Nb₂Mo in P3̄m1; r2SCAN; volume 17.1 Å³ per atom
C54-TiSi₂, -1.5% [010] uniaxial strain; PET-OMat-S (machine-learned potential); volume 14.0 Å³ per atom [experiment: unstrained TiSi2 (Fddd): volume 14.14 Å³/atom (diffraction)]
AuCuAl in F4̄3m; r2SCAN; volume 16.5 Å³ per atom
wurtzite ZnS; vdW-DF; volume 21.7 Å³ per atom [experiment: volume 19.81 Å³/atom (diffraction)]
Nb in Im-3m, at 15 GPa; r2SCAN; volume 16.7 Å³ per atom [experiment: Nb (Im-3m) at ambient pressure: volume 18.56 Å³/atom (diffraction)]
perovskite Ti₃AlC; PET-MAD-S 1.6 (machine-learned potential); volume 14.5 Å³ per atom
BN in F4̄3m, under biaxial strain of -2% in the (111) plane; LDA; volume 5.5 Å³ per atom [experiment: unstrained BN (F-43m): volume 5.91 Å³/atom (diffraction)]
Ti3InN in Pm-3m; vdW-DF2; volume 15.8 Å³ per atom
ordered PbSe₀.₅S₀.₅ in P4/mmm; PET-OMAD-S (machine-learned potential); volume 27.1 Å³ per atom
tetragonal PbTiO₃ in P4mm, under biaxial strain of -3% in the (001) plane; PBEsol; volume 13.1 Å³ per atom [experiment: unstrained PbTiO3 (P4mm): volume 12.63 Å³/atom (diffraction)]
Y₂PS in P4/mmm; revTPSS; volume 21.8 Å³ per atom
hcp Ca in P6₃/mmc, initially HCP; r2SCAN; volume 43.4 Å³ per atom [experiment: Ca (Fm-3m): volume 43.63 Å³/atom (299 K, diffraction)]
LiNO₃ in R3̄c; PBEsol; volume 9.4 Å³ per atom
Sr₂ZnAs₂ in I4/mmm; PBEsol; volume 31.0 Å³ per atom
D022 NbGa₃, under biaxial strain of -1.5% in the (001) plane; LDA; volume 14.7 Å³ per atom [experiment: unstrained NbGa3 (I4/mmm): volume 15.65 Å³/atom (293 K, diffraction)]
InGaN2 in R-3m, +2% uniaxial strain along [0001]; GFN1-xTB (tight binding); volume 12.7 Å³ per atom